Ga2InAsSb2 [P3m1] by PET-MAD-S 1.6 (machine-learned potential) → volume 28.9 Å³/atom
PbFCl-type BaFBr by PET-OMat-S+D3(BJ) (machine-learned potential) → volume 25.6 Å³/atom; vs experiment: volume = 25.20 Å³/atom (diffraction)